| compound | space group | system | method | remark | result | lab value |
|---|---|---|---|---|---|---|
| delafossite CuCrO₂ | - | under an applied pressure of 10 GPa | vdW-DF-cx | - | highest spin moment of any atom 2.821 μ_B | CuCrO2 (R-3m) at ambient pressure: ordered moment = 2.8 μB (single crystal, for Cr, 5 K, neutron diffraction) |
| tetragonal Ba₂FeTaO₆ (barium iron tantalate) | P4/mmm, #123 | - | HSEsol | not the ground state | highest spin moment of any atom 4.225 μ_B | - |
| tetragonal Cu₂Ni₂N | P4/mmm, #123 | - | HSE06 | - | highest spin moment of any atom 0.935 μ_B | - |
| LaYCr2O6 | R3 | at 2.5 GPa | RPBE | - | highest spin moment of any atom 2.631 μ_B | - |
| tetragonal FeCuNa₄F₈ | I4/mcm, #140 | - | r2SCAN | - | highest spin moment of any atom 3.780 μ_B | - |
| rhombohedral InAsNi₂O₆ | R3, #146 | - | PBEsol | - | highest spin moment of any atom 1.381 μ_B | - |
| rhombohedral MnSe (manganese monoselenide) | R-3m, #166 | - | PBEsol+U | - | highest spin moment of any atom 4.487 μ_B | - |
| Li2MnF6 | P-3m1 | -1% biaxial strain in the (0001) plane | PBEsol | - | highest spin moment of any atom 2.717 μ_B; strain energy per atom 1.204 meV/atom; mean in-plane stress σ∥ (positive = tensile) -1.169 GPa | - |
| trigonal NiNa₂O₂ | P-3m1, #164 | - | LDA (VWN)+U | - | highest spin moment of any atom 1.538 μ_B | - |
| RbV3O6F | R-3 | - | r2SCAN | - | highest spin moment of any atom 1.110 μ_B | - |
| MnBi2Te4 | R-3m | - | r2SCAN0 | - | highest spin moment of any atom 4.534 μ_B | ordered moment = 4.04 μB (for Mn, 10 K, neutron powder diffraction) |
| monoclinic Co₅Y₈C₁₂ | C2/m, #12 | - | PBE | - | highest spin moment of any atom 0.000 μ_B | - |
| cubic FeAgK₂F₆ | Fm-3m, #225 | - | LDA | - | highest spin moment of any atom 4.070 μ_B | - |
| Y12Co6Pb | Im-3 | - | PBE | - | highest spin moment of any atom 0.000 μ_B | - |
| tetragonal Ni₂La₂BaO₇ | I4/mmm, #139 | - | r2SCAN | - | highest spin moment of any atom 1.110 μ_B | - |
| orthorhombic Sn₅Co₂Y₃Ge₂ | Cmmm, #65 | - | PBE | - | highest spin moment of any atom 0.000 μ_B | - |
| rhombohedral Mn₁₇Sr₂C₃ | R-3m, #166 | - | PBE | - | highest spin moment of any atom 2.030 μ_B | - |
| rutile MnF2 | P42/mnm | - | r2SCAN | - | highest spin moment of any atom 4.604 μ_B | ordered moment = 5.12 μB (for Mn, neutron powder diffraction) |
| monoclinic Ga₂EuS₂Se₂ | Pm, #6 | +3% biaxial strain parallel to (001) | PBE | - | highest spin moment of any atom 6.658 μ_B; strain energy per atom 7.260 meV/atom; mean in-plane stress σ∥ (positive = tensile) 1.531 GPa | - |
| alpha-manganese monotelluride | P6₃/mmc, #194 | - | r2SCAN | - | highest spin moment of any atom 4.377 μ_B | ordered moment = 5 μB (NiAs type, for Mn) |
| hexagonal NiIrCo₂As₂ | P-62m, #189 | +1% biaxial strain parallel to (0001) | PBE | - | highest spin moment of any atom 0.532 μ_B; strain energy per atom 0.927 meV/atom; mean in-plane stress σ∥ (positive = tensile) 1.098 GPa | - |
| tetragonal OsFeSr₂O₆ | I4/mmm, #139 | - | PBE+U | - | highest spin moment of any atom 4.240 μ_B | - |
| monoclinic CoV₁₁B₈ | P2/m, #10 | - | PBE | - | highest spin moment of any atom 1.230 μ_B | - |
| triclinic V₅SrBa₄O₁₅ | P1, #1 | - | r2SCAN | - | highest spin moment of any atom 1.640 μ_B | - |
| cubic Cr₄ZnCoO₈ | F-43m, #216 | - | r2SCAN | - | highest spin moment of any atom 2.900 μ_B | - |
| hexagonal VAlO₂Se₂ | P-6m2, #187 | - | LDA | - | highest spin moment of any atom 0.388 μ_B | - |
| orthorhombic LiNiVO₄ (lithium nickel vanadate) | Cmcm, #63 | strained +5.4% in shear between [010] and [100] | AM05 | - | highest spin moment of any atom 1.509 μ_B | - |
| monoclinic V₄Bi₅LiO₁₈ | Cm, #8 | - | r2SCAN | - | highest spin moment of any atom 0.000 μ_B | - |
| monoclinic Co₅NaO₃F₅ | Cm, #8 | +1.5% axial strain in the [010] direction | PBE | not the ground state | highest spin moment of any atom 2.476 μ_B; strain energy per atom 0.645 meV/atom; uniaxial stress (tension positive) 1.144 GPa | - |
| cubic Mn₄Zn₃CaO₁₂ | Im-3, #204 | - | PBE+U | - | highest spin moment of any atom 3.190 μ_B | - |
| monoclinic VHfS₄ | P2₁/m, #11 | - | PBE+U | - | highest spin moment of any atom 1.378 μ_B | - |
| monoclinic NbVO₄ | Pc, #7 | - | HSEsol | - | highest spin moment of any atom 1.802 μ_B | - |